Computed values

formula; symmetry; case; measured; method; remark; result
B3 aluminum arsenide; -; -; formation enthalpy -28 kcal/mol; PET-OMAD-S+D3(BJ) (machine-learned potential); -; formation energy -0.36 eV/atom
cubic copper; Fm-3m, No. 225; under biaxial strain of -1.6% in the (001) plane; unstrained Cu (Fm-3m): volume 11.58 Å³/atom (diffraction); EAM (force field); -; volume 12.0 Å³/atom
La4AsP3; Pm-3m; -; -; PBEsol; -; formation energy -1.55 eV/atom
InBN2; P-4m2; +1% biaxial strain in the (110) plane; -; PBEsol; -; "lattice constant a 2.916 Å; lattice constant c 4.691 Å; density 6.399 g/cm³; mean distance to the nearest neighbour 1.780 Å; shortest distance from In to its first shell of neighbours 2.117 Å; longest distance from In to its first shell of neighbours 2.117 Å"
hexagonal AuIn2Sn; P-6m2, No. 187; constrained to the AuAg2Sn lattice; -; vdW-DF-cx; doubtful; mean Fermi velocity 10.83 10⁵ m/s
MgO; Fm-3m; +2% biaxial strain in the (111) plane; unstrained MgO (Fm-3m): volume 9.34 Å³/atom (diffraction); PBEsol; -; volume 9.6 Å³/atom
cubic NbAu7; Im-3m, No. 229; -; -; PET-OMAD-S (machine-learned potential); doubtful: the cell and its end members may not have kept one structure; energy of mixing from Nb and Au in the Im-3m structure 117.0 meV/atom
LuBr2; Fm-3m; -; -; PBEsol; -; volume 26.0 Å³/atom
face-centered cubic titanium; -; under biaxial strain of +1.6% in the (111) plane; unstrained Ti (P63/mmc): volume 17.66 Å³/atom (diffraction); PBEsol; -; volume 17.0 Å³/atom
c-boron arsenide; -; under biaxial strain of +2.4% in the (001) plane; -; PBE+D3; -; "hole mass (harmonic mean over directions) 0.216 m_e; energy relative to the unstrained cell 14.14 meV/atom; mean in-plane stress, positive in tension 6.643 GPa"
tetragonal Ga2AlN3; I-4m2, No. 119; -; -; PBEsol; without LO-TO splitting; highest zone-center phonon frequency 735 cm-1
hexagonal SiSn; P6_3mc, No. 186; (0001) in-plane biaxial strain of +2.25%, no out-of-plane cell relaxation; -; PBE0; -; calculated band gap 1.16 eV